Relaxed structures from a DFT study of GaP (F-43m) with Si on 3.12% of the P sites (7.7×10²⁰ cm⁻³); periodic array of neutral dopants, at the undoped r2SCAN lattice

They can include metastable forms, forms that only their symmetry keeps from distorting, and reference structures, such as a clean host or a free molecule. Many lattices were held, and may come from another functional.

A doped cell (32 Ga, 31 P and 1 Si atoms), relaxed in r2SCAN on the undoped crystal's lattice:
64
Lattice="10.904 0 0 0 10.904 0 0 0 10.904" pbc="T T T"
Ga 10.902 -0.001 0
Ga 2.733 2.729 0
Ga 8.181 8.177 0.002
P 1.374 1.371 1.352
P 6.802 1.371 1.369
P 4.09 4.088 1.362
P 9.541 4.086 1.358
P 1.372 6.802 1.369
P 6.805 6.803 1.353
P 4.088 9.537 1.359
Si 9.541 9.541 1.364
Ga 8.176 -0.001 2.724
Ga 5.446 2.73 2.724
Ga 10.901 2.718 2.721
Ga 2.731 5.446 2.724
Ga 8.182 5.456 2.721
Ga 0 8.177 2.724
Ga 5.457 8.177 2.722
Ga 2.72 10.899 2.721
P 4.089 1.359 4.086
P 9.531 1.373 4.097
P 1.362 4.087 4.085
P 6.818 4.087 4.086
P 4.09 6.812 4.088
P 9.551 6.802 4.097
P 1.375 9.53 4.097
P 6.802 9.548 4.097
Ga 2.723 2.72 5.446
Ga 5.456 5.45 5.447
Ga 8.179 8.178 5.441
Ga 10.901 10.9 5.441
Ga 8.18 2.731 5.458
Ga 0.001 5.445 5.456
Ga 2.733 8.177 5.457
Ga 5.447 10.902 5.457
P 1.363 1.359 6.811
P 6.817 1.36 6.815
P 4.089 4.084 6.809
P 9.543 4.087 6.816
P 1.364 6.813 6.814
P 6.816 6.812 6.811
P 4.09 9.539 6.815
P 9.541 9.537 6.811
Ga 0.002 2.727 8.171
Ga 5.453 2.721 8.176
Ga 2.727 5.449 8.174
Ga 8.179 5.445 8.172
Ga 5.449 8.175 8.171
Ga 10.902 8.178 8.183
Ga 2.731 10.901 8.171
Ga 8.181 10.898 8.183
P 4.089 1.361 9.538
P 9.549 1.371 9.529
P 1.366 4.086 9.538
P 6.814 4.086 9.538
P 4.089 6.812 9.538
P 9.533 6.804 9.529
P 1.372 9.549 9.529
P 6.806 9.529 9.53
Ga 8.177 2.716 10.902
Ga 5.447 5.446 10.903
Ga 0 5.456 10.901
Ga 2.718 8.176 10.901
Ga 5.458 10.899 10.902
